Cd2ZnTe3 (Imm2)
functional: r2SCAN+rVV10
D_calc: 5.77 g cm⁻³
energy relative to competing phases: 6 meV/atom
cohesion energy: 2.49 eV per atom

rock salt dysprosium monoantimonide
functional: r2SCAN
remark: 4f levels left out
calculated bandgap energy: 0.00 eV

Ba2InO3F (P4/nmm)
functional: HSE06
calculated min. direct gap: 4.44 eV

Hg3Te2Se (Imm2), temperature: 300
functional: Boltzmann equation in PET-MAD, on a structure that the potential relaxed and DFT didn't
remark: without scattering by electrons; metallic, and in good metals electrons carry most of the heat; the lattice part leaves out scattering by electrons, so may be too high
lattice thermal conductivity along the b axis at room temperature from the Boltzmann transport equation with a machine-learning potential: 0.84 W m⁻¹ K⁻¹
c-axis lattice thermal conductivity at room temperature from the Boltzmann transport equation with a machine-learned potential: 0.83 W m⁻¹ K⁻¹

Mg2Si2SbP3(2 1 0) slab (C2)
functional: r2SCAN
surface energy: 0.78 J/m2

Ti2BN (Cmcm)
functional: r2SCAN
magnetic moment: 0.00 Bohr magnetons per atom

MgZr3C2 (P6_3/mmc), element: Zr
functional: r2SCAN, harmonic
min ω_opt(Γ) (r2SCAN, < 0 if imaginary): 17 cm^-1
highest optical phonon frequency at the Gamma point calculated with r2SCAN without LO/TO splitting: 578 cm^-1
r2SCAN minimum phonon frequency ω_min over cell-doubling modes (< 0 if imaginary): 13 cm^-1
max. imag. phonon freq. (r2SCAN, listed as negative, 0 if none): 0 cm^-1
ω_max (r2SCAN): 616 cm^-1
r2SCAN phonon frequency averaged over all modes: 306 cm^-1

Sc3Zr2Sb3 (P6_3/mcm)
functional: r2SCAN
cell volume per atom: 22.9 Å³ per atom

PtSnTe (Pca2_1)
functional: r2SCAN
E_f: -0.56 eV per atom

BaAu2SiSe4 (C222_1)
functional: r2SCAN+rVV10
D_calc: 6.83 g cm⁻³
energy relative to competing phases: 17 meV/atom
cohesion energy: 4.04 eV per atom

LiSrP (P63/mmc)
functional: a model fitted to full electron-phonon transport (PBEsol, on bands fitted to HSE06's)
maximum n-type power factor (direction-averaged, from a model fitted to full matrix elements): 10 μW/(cm K²)

LuBi2O4Br (P4/mmm)
functional: r2SCAN+rVV10
E_f: -2.21 eV per atom

defect chalcopyrite zinc gallium sulfide (I-4)
functional: r2SCAN
D_calc: 3.77 g cm⁻³
energy relative to competing phases: -30 meV/atom
cohesion energy: 3.60 eV per atom
experiment: density 3.8 g/cm³ (defect chalcopyrite, structure uncertain)

KSnSb (P63mc)
functional: HSE06+D3
cell volume per atom: 34.1 Å³ per atom
experiment: volume 35.89 Å³/atom (diffraction)

MgSb2 (I4_122)
functional: r2SCAN
E_f: -0.26 eV per atom

CaFe3Ti4O12 (Im-3)
functional: r2SCAN+U
remark: the magnetic order is undecided
highest magnetic moment on any atom: 3.42 Bohr magnetons
saturation magnetization: 0.67 T
ferromagnetic stabilization energy relative to the lowest competing magnetic order: 0.0 meV per magnetic atom
experiment: ordered moment 3.78 μB (for Fe, 1.5 K, neutron powder diffraction)